hybrid DFT (HSE06) predicts that CuMg30AlO32 (#123) has an atomic volume of 9.3 Å^3/atom.
DFT (r2SCAN) predicts that Zr2MoIn (#123) has an atomic volume of 20.4 Å^3/atom.
DFT (r2SCAN) gives La2SiN3 (Cmce) an atomic volume of 15.0 Å^3/atom.
HSEsol predicts that Cs12Pb11HgBr24Cl12 (#12) has an atomic volume of 35.9 Å^3/atom.
r2SCAN+rVV10 predicts that Hg3CdTe4 (P-43m) has an atomic volume of 34.7 Å^3/atom.
hybrid DFT (HSE06) predicts that GdAlO3 perovskite has an atomic volume of 10.3 Å^3/atom. Experimentally, it has a volume of 10.38 Å³/atom (295 K, diffraction).
DFT (r2SCAN) gives NaCl-type SnSe an atomic volume of 27.2 Å^3/atom. When it is measured, the volume is 27.27 Å³/atom (diffraction).
HSEsol predicts that Mg8Hg8Zn15SnSe32 (P-4) has an atomic volume of 25.0 Å^3/atom.
DFT (r2SCAN) gives Fe2NiB (#62) an atomic volume of 9.8 Å^3/atom.
r2SCAN+rVV10 predicts that WMo3Sb4O4F36 (#1) has an atomic volume of 14.2 Å^3/atom.
DFT (r2SCAN) predicts that ZrNi3Ga2 (#194) has an atomic volume of 13.6 Å^3/atom.
DFT (r2SCAN) predicts that Hf7Ir(P2O7)8 (#1) has an atomic volume of 14.2 Å^3/atom.